At the r2SCAN+rVV10 level, GdBi3O4Cl4 (Pmm2) shows an atomic volume of 18.3 Å^3/atom.
According to r2SCAN, Cu2NiO3 (C2/c) has a formation enthalpy of -0.86 eV/atom.
At the r2SCAN+rVV10 level, lutetium oxybromide (Pmmn) shows a net magnetization of 0.00 μB per atom.
According to r2SCAN, MnPtBe4 (F-43m) has a formation enthalpy of -0.51 eV/atom.
According to HSE06, Hf4Ta2O13 (Ima2) has a formation enthalpy of -3.35 eV/atom.
According to r2SCAN+rVV10, WRuSn (F-43m) has a formation enthalpy of 0.11 eV/atom.
At the r2SCAN+rVV10 level, ordered ZrI1.5Cl0.5 (P2_1/m) shows a formation enthalpy of -1.24 eV/atom.
According to r2SCAN, NaCuVF6 (Pc) has a formation enthalpy of -2.72 eV/atom.
At the r2SCAN level, Ba2LuBiO6 (R-3) shows a reaction energy for O2 evolution of 4.02 eV per molecule and a first-step weight loss due to O2 release of 2.1 %.
At the PBE level, vanadium(III) oxybromide (R-3) shows a computed band-gap energy of 0.10 eV.
According to HSE06, Na2PdS2 (Cmc2_1) has a computed band-gap energy of 2.03 eV.
At the PBE level, TbRhZn (Pnma) (remark: 4f levels left out) shows a computed band-gap energy of 0.00 eV.
At the r2SCAN level, aluminum metaphosphate (P-3c1) shows a high-frequency dielectric constant ε_∞ (r2SCAN) of 2.42.
At the r2SCAN+U level, iron(III) tantalate (P2/c) shows a transport spin polarization for the optimal current direction of 0.0 %, a maximum altermagnetic spin splitting of 0.00 eV and an average altermagnetic spin splitting of 0.000 eV.
At the HSEsol level, MgBe5N4 (R3m) shows a net magnetization of 0.00 μB per atom.
At the r2SCAN level, Cd2Mn3O8 (R-3m) shows an atomic volume of 11.3 Å^3/atom. Experiment gives Cd2Mn3O8 (C2/m) a volume of 11.22 Å³/atom (diffraction).